With hybrid DFT (HSE06), we obtain for rock-salt calcium telluride (Fm-3m) a calculated electronic band gap of 2.29 eV. Experimentally, CaTe (Fm-3m) has an optical gap of 4.1 eV.